## ordered Mg<sub>0.25</sub>Zn<sub>0.75</sub>S<sub>0.75</sub>Se<sub>0.25</sub> in R3m
GGA-PBEsol results
volume: 21 Å³ per atom

## CaCu<sub>2</sub>Al in P6<sub>3</sub>/mmc, keeping the BaCu<sub>2</sub>Al lattice
r2SCAN meta-GGA results
mean distance to the nearest neighbour: 2.655 Å
mean distance from the Ca site to its 14 nearest neighbours: 3.610 Å

## MgZnIn2F6 in Fm-3m
GGA-PBEsol results
volume: 14 Å³ per atom

## SbGa<sub>3</sub>NAs<sub>3</sub> in Pm
GGA-PBEsol results
lowest optical phonon at the zone centre (negative if imaginary): 49.13 cm⁻¹

## Nb<sub>3</sub>ZrS<sub>5</sub>Te<sub>3</sub> in P3m1
rVV10 results
density of states within about 0.4 eV of the Fermi level: 0.624 states/eV per atom
shear modulus (Hill average): 22.95 GPa
Young's modulus (Hill average): 57.76 GPa
elastic constant C11: 105.7 GPa
elastic constant C12: 29.39 GPa
elastic constant C13: 16.16 GPa

## Pd, [111] axis strained uniaxially by -0.8%
r2SCAN meta-GGA results
volume: 15 Å³ per atom
observed: unstrained Pd (Fm-3m): volume 14.71 Å³/atom (diffraction)

## K<sub>2</sub>Na<sub>2</sub>OSe in P4mm, under biaxial strain of -0.8% in the (100) plane
GGA-PBEsol results
energy relative to the unstrained cell: 0.572 meV/atom
mean in-plane stress, positive in tension: -0.522 GPa

## SrPt<sub>3</sub>Si<sub>2</sub> in P6/mmm
vdW-DF2 results
lowest optical phonon at the zone centre (negative if imaginary): -71.47 cm⁻¹

## CsKScBiSe<sub>4</sub> in P2/m
DD-RSH-CAM results
calculated smallest direct gap: 2.817 eV

## CuTiP<sub>2</sub> in P4/nmm, keeping the CuZrP<sub>2</sub> lattice
r2SCAN meta-GGA results
mean distance to the nearest neighbour: 2.520 Å
mean distance from the Ti site to its 8 nearest neighbours: 2.691 Å

## ZnInGaSe<sub>3</sub>Te in P1
SevenNet-l3i5 (machine-learned potential) results
energy of formation: -0.6 eV per atom

## TaNbNi in Fmmm
HSE12s+SOC results
density of states within about 0.2 eV of the Fermi level: 0.865 states/eV per atom

## PdGa in P2<sub>1</sub>3
GGA-PBEsol results
volume: 15 Å³ per atom
observed: volume 14.68 Å³/atom (295 K, diffraction)

## CrPt in P4/mmm
MACE-MPA-0 (machine-learned potential) results
remark: not the ground state; without LO-TO splitting
top optical phonon: 187 cm⁻¹

## ZrRuN in P4/nmm
optB88-vdW results
lowest optical phonon at the zone centre (negative if imaginary): 118.5 cm⁻¹

## LaPt2Al2 in P4/mmm
GGA-PBEsol results
lowest optical phonon at the zone centre (negative if imaginary): 91.53 cm⁻¹
resistivity from phonons at 300 K (in the basal plane): 16.70 μΩ cm
resistivity from phonons at 300 K (along c): 54.16 μΩ cm
electron-phonon coupling constant λ: 0.644
electrons' mean free path at 300 K: 5.023 nm